DFT results

PBEsol+D3(BJ) gives NaCdP in P63/mmc, hexagonal (remark: doubtful: it relaxed to a cell whose proportions differ from the given one's by over 8%) a cell volume per atom of 20 Å^3/atom. PET-OMAD-S+D3(BJ) (machine-learned potential) predicts that chalcopyrite ZnGeSb2 in I-42d, tetragonal has a cell volume per atom of 27 Å^3/atom. DFT-LDA predicts that SnZnSe2 in P63mc, hexagonal has a cell volume per atom of 25 Å^3/atom. HSE06 hybrid DFT gives Ba3OS2 in P-3m1, trigonal (+0.8% uniaxial strain parallel to [1-100]) a cell volume per atom of 29 Å^3/atom. DFT (PBEsol) gives BaSrCuAs2 in Cmc21, orthorhombic a cell volume per atom of 27 Å^3/atom. HSE06 hybrid DFT predicts that TaNbMoMn in Imm2, orthorhombic has a cell volume per atom of 15 Å^3/atom. r2SCAN meta-GGA gives HfZrGeP in R3m, rhombohedral a cell volume per atom of 19 Å^3/atom. CAM-B3LYP gives MgHg5S3Se3 in P3m1 a cell volume per atom of 27 Å^3/atom. DFT (PBEsol) gives Y4Au3Li in P4/mmm a cell volume per atom of 23 Å^3/atom. r2SCAN meta-GGA gives Au2ZnGeS4 in I-42m a cell volume per atom of 21 Å^3/atom. DFT (PBEsol) predicts that Pt4Ag6LiAu in I4/mmm, tetragonal has a cell volume per atom of 16 Å^3/atom. r2SCAN meta-GGA predicts that K4H4TeS3 in P1, triclinic has a cell volume per atom of 23 Å^3/atom. DFT (PBEsol) gives cubic perovskite KTaO3 (under biaxial strain of -1.5% in the (110) plane) a cell volume per atom of 12 Å^3/atom. Measurements on unstrained KTaO3 (Pm-3m) find a volume of 12.69 Å³/atom (298 K, diffraction). PET-MAD-S 1.6 (machine-learned potential) gives γ-Nb4N3 a cell volume per atom of 12 Å^3/atom. PET-MAD-S 1.6 (machine-learned potential) gives NiO in P42/mmc, tetragonal a cell volume per atom of 10 Å^3/atom. When NiO (Fm-3m) is measured, the volume is 9.12 Å³/atom (diffraction). r²SCAN+rVV10 predicts that 3C-AlN (-3% uniaxial strain parallel to [110]) has a cell volume per atom of 10 Å^3/atom. In the lab, unstrained AlN (P63mc) shows a volume of 10.43 Å³/atom (diffraction).